antifluorite dilithium telluride by DFT-LDA -> volume 21.6 Å³ per atom [measured: volume 22.93 Å³/atom (diffraction)]